AM05 run on Mg4 Rb1 Sb3 (P4/mmm), -0.5% [001] uniaxial strain finished: calculated smallest direct gap = 1.042 eV
LAK run on B2 HfRu finished: volume = 17 Å³/atom; vs experiment: volume 16.77 Å³/atom (diffraction)
optB88-vdW run on Al3 As2 In4 P5 (R3m), P = 4 GPa (remark: doubtful: the result may owe much to the strain of another method's geometry) finished: calculated smallest direct gap = 1.351 eV
LDA run on Ga2 Ge1 Ru2 (P-3m1), at the lattice parameters of Co2Ga2Ge finished: density of states within about 0.2 eV of the Fermi level = 0.416 states/eV per atom